We ran HSE06@PBE on rutile-type SiO2 (at 8 GPa) and found that its calculated VBM–CBM gap is 7.89 eV. As measured, SiO2 (P42/mnm) at ambient pressure has an optical gap of 8.75 eV (single crystal, 290 K, optical absorption threshold). We ran DFT-PBE on CrNbHfN3 (space group P3m1) (-1% [0001] uniaxial strain) and found that its density of states within about 0.2 eV of the Fermi energy is 0.347 states/eV per atom, its spin polarization around the Fermi energy is -6.35 % and its maximum local spin moment is 2.241 μ_B.